PBEsol gives trigonal InGa4AlAs6 (P3m1, no. 156) a volume per atom of 24 A^3/atom. In the lab, SiC (R3m) at ambient pressure shows a volume of 10.36 Å³/atom (diffraction). GFN1-xTB (tight binding) gives SiC (P3m1) (at 4.5 GPa) a volume per atom of 11 A^3/atom. SCAN gives Si3C2Ge (P3m1) (at 1.5 GPa) a volume per atom of 13 A^3/atom. LDA predicts that tetragonal CdCuO2 (P4/mmm, no. 123) (at the lattice parameters of CaCuO2) has a DOS within ~0.2 eV of E_F of 0.181 states/eV per atom and a mean carrier speed at the Fermi energy of 6.422 10⁵ m/s. PBEsol predicts that a freestanding sheet of SnSSe (biaxial strain ε_∥ = +0.8%) has a harmonic mean of the directional hole effective masses of 0.359 m₀, a strain energy of 1.101 meV per atom and a mean normal membrane stress (tension positive) of 0.668 N/m. PBE gives trigonal Mg2Hg3Zn3S8 (P3m1, no. 156) (+2% biaxial strain parallel to (0001)) a theoretical lowest direct band-gap energy E_dir of 0.463 eV. PBE predicts that ScGaN2 (Pmmn) has a frequency of the lowest Γ-point optical mode (negative values denote imaginary frequencies) of -60.74 1/cm, a mean high-frequency relative permittivity of 9.255 and a mean long-wavelength refractive index of 3.042. MACE-MPA-0 (machine-learned potential) gives B2PN (P-4m2) (remark: doubtful: it relaxed to a cell whose proportions differ from the given one's by over 8%) a bulk modulus B_0 of 167 GPa. TPSS predicts that monoclinic HfTi (C2, no. 5) has a theoretical bandgap of 0.0 eV. PBEsol gives rhombohedral ZrSiS4 (R-3m, no. 166) a volume per atom of 17 A^3/atom. PBEsol gives monoclinic SnSi2O6 (C2, no. 5) (+1.6% biaxial strain in (001), no Poisson relaxation) a conduction-band effective mass of 0.58 m₀. PBE gives BaPbO3 (Imma) (started as Imma) (remark: doubtful: it includes the strain energy of another functional's geometry) an energy relative to the Pm-3m phase of -33.62 meV per atom. PBE gives orthorhombic Li2In3Sn2Pb (Pmmm, no. 47) (+1.5% biaxial strain in (001), no Poisson relaxation) a DOS at E_F of 0.477 states/eV per atom and an average in-plane stress (tensile positive) of 1.107 GPa. Measurements on unstrained BaSe (cubic, Fm-3m) find a refractive index of 2.268 (at 589 nm, 298 K). Measurements on unstrained BaSe (rock-salt, Fm-3m) find an electronic permittivity of 4.9. PBE gives BaSe (Fm-3m) (on the lattice of SrSe) a mean high-frequency relative permittivity of 5.836, a mean long-wavelength refractive index of 2.416 and a birefringence (n_e − n_o) of 0.000. MACE-MPA-0 (machine-learned potential) gives orthorhombic HfZrTi2N4 (Cccm, no. 66) an isotropic aggregate V_S of 4.043 km s⁻¹ and a Debye temperature from elastic wave velocities of 606.2 K. Experiment gives GaAs (F-43m) a Debye temperature of 350 K. LDA predicts that WZ GaAs has a Debye temperature from elastic wave velocities of 335.1 K. LDA predicts that a freestanding sheet of BiSbS3 (uniaxial strain of +1.5% in the sheet plane, transverse to the shortest primitive vector) has a strain energy of 1.403 meV per atom and a uniaxial stress (tension positive) of 1.137 N/m. PBE predicts that CuAu-ordered Ga2PAs (P-4m2, no. 115) (+1% biaxial strain parallel to (100)) has a c lattice constant of 5.680 Å, a calculated density of 4.511 g/cc, a mean nearest-neighbour distance of 2.430 Å, a shortest As–neighbor distance in the first coordination shell of 2.473 Å, a maximum distance from As to its first-shell neighbors of 2.484 Å and a strain along the (100) plane normal of -0.461 %. LDA+U gives rhombohedral Ni2HfTiO6 (R3, no. 146) a magnetic moment of 0.4 μB per atom. GLLB-SC gives rhombohedral RbLiTa2O6 (R32, no. 155) (at 20 GPa) a theoretical lowest direct band-gap energy E_dir of 4.947 eV. optB88-vdW predicts that monoclinic MnPS3 (C2/m, no. 12) has a volume per atom of 20 A^3/atom. HSE06@PBE predicts that monoclinic InGa3Al2N6 (Cm, no. 8) (+1% uniaxial strain parallel to [010]) has a theoretical bandgap of 3.0 eV. r²SCAN predicts that monoclinic Sc2AlIn3N6 (P2/m, no. 10) has a formation energy per atom of -0.9 eV/atom. PBE predicts that trigonal Cs2MnNiI6 (P-3m1, no. 164) (-3.6% strain along the [1-100] axis, no transverse cell relaxation) has a largest atomic spin magnetic moment of 4.292 Bohr magnetons, a strain energy of 3.387 meV per atom and an axial stress under uniaxial loading (tensile positive) of -0.767 GPa. In the lab, Sn (diamond cubic (alpha-Sn), Fd-3m) shows a highest zone-centre phonon of 198 cm⁻¹ (film, 300 K, Raman spectroscopy). GFN1-xTB (tight binding) gives alpha-Sn (Fd-3m) (at 3 GPa) (remark: without LO-TO splitting) a highest Γ-point phonon frequency of 226 1/cm. PET-OMat-S (machine-learned potential) predicts that trigonal HgZnSe2 (P3m1, no. 156) (at 4.5 GPa) has a volume per atom of 25 A^3/atom. HSE06 predicts that tetragonal Ba2ScNbO6 (P4/mmm, no. 123) (+2% uniaxial strain parallel to [110]) has a theoretical bandgap of 1.7 eV. PET-OMAD-S (machine-learned potential) predicts that monoclinic Y3In3AlGaN8 (Cm, no. 8) (-1.2% uniaxial strain parallel to [001]) has a strain energy of 1.051 meV per atom and an axial stress under uniaxial loading (tensile positive) of -2.247 GPa. HSE06 gives trigonal Tl4Au6S5 (P31m, no. 157) a theoretical bandgap of 1.3 eV. Experiment gives unstrained SiO2 (P42/mnm) an optical gap of 8.75 eV (single crystal, 290 K, optical absorption threshold). PBE gives high tridymite (SiO2) ([0001]–[1-100] shear strain: +2.25%) a theoretical lowest direct band-gap energy E_dir of 5.365 eV. RPBE predicts that tetragonal Ba2SbF (P4/mmm, no. 123) has a volume per atom of 36 A^3/atom. PET-OMat-S (machine-learned potential) predicts that W3ReS4Se4 (P-6m2) (remark: doubtful: it includes the strain energy of another functional's geometry) has a formation energy per atom of -0.5 eV/atom.